ZnBe2N2 in R-3m by DFT-HSE06 -> volume 8.9 Å^3/atom
Nb4WTe2S2 in C2/m by r2SCAN+rVV10 -> volume 18.7 Å^3/atom
CaPdH in P4/mmm by DFT-r2SCAN -> volume 15.2 Å^3/atom
Hg2GeO4 in C2/c by r2SCAN+rVV10 -> volume 14.6 Å^3/atom; vs measured: Hg2GeO4 (Fddd): volume = 14.35 Å³/atom (diffraction)
CdSnO3 in Pnma by r2SCAN+rVV10 -> volume 12.0 Å^3/atom
AlTh2GeTe2 in Immm by DFT-r2SCAN -> volume 27.6 Å^3/atom
LaMg2Pd in Cmcm by DFT-r2SCAN -> volume 23.7 Å^3/atom
KLaTe2 in R-3m by r2SCAN+rVV10 -> volume 38.5 Å^3/atom; vs measured: volume = 38.36 Å³/atom (diffraction)
Cu2SiSe3 in Cc by DFT-r2SCAN -> volume 20.7 Å^3/atom
CsLiH2 in Fd-3m by DFT-r2SCAN -> volume 18.6 Å^3/atom
Ni6InSb in P4/mmm by DFT-r2SCAN -> volume 12.6 Å^3/atom
Hf2TcPd in Fm-3m by r2SCAN+rVV10 -> volume 17.4 Å^3/atom
Ta2N3 in P-4m2 by DFT (LDA) -> volume 9.9 Å^3/atom
U2ScTiSi2 in P4/nmm by DFT-r2SCAN -> volume 18.5 Å^3/atom
Zr2ReOs in Fm-3m by DFT-r2SCAN -> volume 17.6 Å^3/atom
delta3-MoN by DFT-r2SCAN -> volume 10.0 Å^3/atom; vs measured: volume = 10.01 Å³/atom (diffraction)
Zr2AlSi in Amm2 by DFT-r2SCAN -> volume 18.8 Å^3/atom
LiPO3 in Cc by r2SCAN+rVV10 -> volume 13.5 Å^3/atom; vs measured: LiPO3 (P21/c): volume = 11.91 Å³/atom (diffraction)
ScHfOs2 in Fm-3m by DFT-r2SCAN -> volume 16.7 Å^3/atom
Cs6Zn2O5 in Cm by DFT-r2SCAN -> volume 25.8 Å^3/atom
MnP-type WP in Pnma by DFT-r2SCAN -> volume 14.5 Å^3/atom; vs measured: volume = 14.39 Å³/atom (diffraction)
YRu2P2 in I4/mmm by DFT-PBEsol -> volume 15.2 Å^3/atom
TbIn(PO4)2 in I-4m2 by DFT-r2SCAN -> volume 11.6 Å^3/atom
KCu3S2 in C2/m by DFT-r2SCAN -> volume 17.8 Å^3/atom; vs measured: volume = 18.23 Å³/atom (diffraction)
KVO3 in Pbcm by DFT-r2SCAN -> volume 15.7 Å^3/atom; vs measured: volume = 15.87 Å³/atom (diffraction)
Ruddlesden–Popper Cs2SnI2Cl2 in I4/mmm by vdW-DF-cx -> volume 41.6 Å^3/atom
CsYNi4As4 in P4/nmm by DFT-r2SCAN -> volume 19.6 Å^3/atom
NaCuO2 in Cmcm by BEEF-vdW -> volume 14.0 Å^3/atom; vs measured: NaCuO2 (C2/m): volume = 11.45 Å³/atom (diffraction)
RbRh2As2 in I4/mmm by r2SCAN+rVV10 -> volume 22.1 Å^3/atom
Ac2SbO2 in Cmce by DFT-r2SCAN -> volume 26.0 Å^3/atom
TcPd9CAs in Pmm2 by DFT-r2SCAN -> volume 14.8 Å^3/atom
NaErCdF6 in P3 by DFT-r2SCAN -> volume 11.8 Å^3/atom